DFT results

| compound | symmetry | functional | result | lab value |
|---|---|---|---|---|
| Ba2Te2SeS | P1, #1 | evGW0@r2SCAN | computed smallest direct gap 2.269 eV | - |
| ordered Sc0.5In0.5N | P3m1, #156 | AM05 | volume 14.8 Å³/atom | - |
| 9R-zinc sulfide | R3m, #160 | GGA-PBEsol | volume 19.2 Å³/atom | ZnS (16-layer polytype, P63mc): volume = 19.78 Å³/atom (diffraction) |
| RuCu | P4mm, #99 | PET-OMat-S (machine-learned potential) | lowest optical phonon at the zone centre (negative if imaginary) 85.30 cm⁻¹ | - |